Calculated properties

In the lab, unstrained LaOCl (P4/nmm) shows a = 4.119, c = 6.883 Å (298 K). In the lab, unstrained LaOCl (PbFCl type, P4/nmm) shows a density of 5.41 g/cm³ (X-ray density from lattice constants, X-ray diffraction).
Task: estimate the PBE result for tetragonal lanthanum oxychloride [P4/nmm, tetragonal] (ε_biax = +1.5% in the (001) plane).
Answer: a 4.191 Å, c 6.860 Å, density ρ 5.246 g/cm³, nearest-neighbor distance averaged over all atoms 2.650 Å, minimum first-shell distance around O 2.407 Å and longest O bond length in the first coordination shell 2.407 Å

Task: estimate the PBEsol result for rhombohedral double perovskite Ba2BiTaO6.
Answer: me* 0.48 m0

Task: estimate the PBEsol result for rock-salt tin arsenide [Fm-3m, cubic].
Answer: N(E) within ~0.2 eV of EF 0.311 states/eV per atom, mean Fermi speed 15.12 10⁵ m/s, Voigt–Reuss–Hill shear modulus 35.98 GPa, Young's modulus (Voigt–Reuss–Hill average) 92.84 GPa, elastic tensor component C11 162.8 GPa and elastic tensor component C12 29.17 GPa

Task: estimate the PBE result for Cr3Mn3Bi2 [P-6m2, hexagonal].
Answer: formation energy 0.45 eV per atom

Q: What does WC give for CoPtGeSi [Pm] (on the lattice of CoNiGeSi)?
A: The N(E) within ~0.2 eV of EF is 0.253 states/eV per atom.

Task: estimate the PET-OMat-S (machine-learned potential) result for ZrMo3Fe3Ge6 [Cmm2, orthorhombic] (sheared by +2.4% between the [010] and [100] axes) (remark: not the ground state).
Answer: energy relative to the unstrained structure 2.338 meV per atom and σ_shear 2.038 GPa

Q: What does PBE give for platinum silicide [P2_13, cubic]?
A: The wavenumber of the lowest-lying optical phonon at the Brillouin zone centre (negative if imaginary) is 51.25 1/cm.

Q: What does PBE give for ScNbO4 [Cmmm] (+1.5% uniaxial strain along [010])?
A: The energy relative to the unstrained structure is 1.897 meV per atom and the uniaxial stress (tension positive) is 3.498 GPa.

Task: estimate the HSE06 result for La2TiN2S2 [P-6m2] (on the lattice of La2ZrN2S2).
Answer: calculated bandgap energy 0.60 eV

Task: estimate the optB88-vdW result for KAu3S2 [C2/m, monoclinic].
Answer: calculated Eg^dir 1.183 eV

Task: estimate the GFN1-xTB (tight binding) result for TaMo3Se8 [Imm2, orthorhombic] (ε_biax = +0.5% in the (010) plane).
Answer: N(E) within ~0.4 eV of EF 0.310 states/eV per atom, energy relative to the unstrained structure 0.516 meV per atom and direction-averaged in-plane stress σip (positive for tension) 0.812 GPa

Task: estimate the PET-OMAD-S (machine-learned potential) result for CsCl-type cesium bromide [Pm-3m, cubic] (+2.4% biaxial strain in (110), no Poisson relaxation).
Answer: energy relative to the unstrained structure 4.518 meV per atom and direction-averaged in-plane stress σip (positive for tension) 0.738 GPa

Experimentally, unstrained SiC (4H polytype, P63mc) has a band gap of 3.26 eV.
Q: What does PBE0@PBE give for 4H-silicon carbide [P6_3mc, hexagonal] (+1.6% [1-100] uniaxial strain)?
A: The calculated bandgap energy is 3.76 eV.

Q: What does optB88-vdW give for HgCd3S3Se [P3m1, trigonal]?
A: The incompressibility is 56 GPa.

Q: What does PBE+D3(BJ) give for WMo3S6Se2 [Pmm2]?
A: The average volume per atom is 17.9 Å³/atom.

Task: estimate the PBEsol result for In6GaP7 [R3m, rhombohedral].
Answer: calculated bandgap energy 0.45 eV

Task: estimate the PET-MAD-S 1.6 (machine-learned potential) result for Ag2CuSn [P3m1].
Answer: Voigt–Reuss–Hill shear modulus 17.08 GPa, Young's modulus (Voigt–Reuss–Hill average) 47.93 GPa, elastic tensor component C11 100.9 GPa, elastic tensor component C12 73.19 GPa, elastic tensor component C13 67.48 GPa and elastic tensor component C33 128.1 GPa

Q: What does LDA give for InPbO2 [P4/mmm]?
A: The N(E) within ~0.2 eV of EF is 0.298 states/eV per atom and the mean Fermi speed is 5.095 10⁵ m/s.

Q: What does PBEsol give for ZnZr2 [I4/mmm, tetragonal]?
A: The N(E) within ~0.2 eV of EF is 1.085 states/eV per atom and the mean Fermi speed is 3.325 10⁵ m/s.

Task: estimate the WC result for LuGaO3 [C2/m, monoclinic].
Answer: me* 0.33 m0

Q: What does PBEsol give for an ultrathin sheet of BiPS3?
A: The conduction band minimum below the vacuum level is 4.87 eV.

Task: estimate the PET-MAD-S 1.6 (machine-learned potential) result for In2BSb2As [Imm2, orthorhombic].
Answer: incompressibility 56 GPa

When unstrained MgSnN2 (alloy, Fm-3m) is measured, the band gap is 2.3 eV.
Task: estimate the r2SCAN result for magnesium tin nitride [R3m, rhombohedral] (cell parameters taken from MgGeN2).
Answer: calculated bandgap energy 0.56 eV

When LaScO3 (Pnma) is measured, the band gap is 6.0 eV (onset of optical conductivity).
Q: What does HSE06 give for lanthanum scandate [P3m1, trigonal] (remark: doubtful: the step to a band edge, which was taken from another method's bands, may not hold here)?
A: The calculated Eg^dir is 5.371 eV.

Q: What does PBEsol give for InCuO [Cmme, orthorhombic]?
A: The average volume per atom is 16.8 Å³/atom.

Q: What does PBE give for Co2AuCu3Sn6 [P312, trigonal] (+2.4% [11-20] uniaxial strain)?
A: The N(E) within ~0.4 eV of EF is 0.520 states/eV per atom.

In experiments on unstrained La2O3 (P-3m1), the electronic permittivity is 4 (refractive index squared) and the refractive index is 2.03 (at 589 nm, only one index listed).
Q: What does LDA give for La2O3 [P6/mmm] (+1% biaxial strain in the (0001) plane)?
A: The average high-frequency dielectric constant is 3.693 and the directionally averaged long-wavelength refractive index is 1.922.

Task: estimate the PBE result for Re3Mn3In2C2 [P-4m2, tetragonal] (remark: not the ground state; doubtful: it includes the strain energy of another functional's geometry).
Answer: ΔE vs. P4mm order -29.54 meV per atom

Q: What does PBE give for Cr5Te8 [P-3m1, trigonal] (under 2 GPa)?
A: The average volume per atom is 24.0 Å³/atom.

Q: What does LDA give for Mo4SeTe7 [P3m1, trigonal]?
A: The hole effective mass (harmonic mean over directions) is 1.220 m0, the Voigt–Reuss–Hill shear modulus is 33.27 GPa, the Young's modulus (Voigt–Reuss–Hill average) is 80.23 GPa, the elastic tensor component C11 is 143.4 GPa and the elastic tensor component C12 is 37.31 GPa.

Task: estimate the MS2 result for La3Au3As4 [I-43d, cubic].
Answer: calculated Eg^dir 0.692 eV

Task: estimate the PBEsol result for ZnTiBr6 [R-3, rhombohedral].
Answer: formation energy -1.12 eV per atom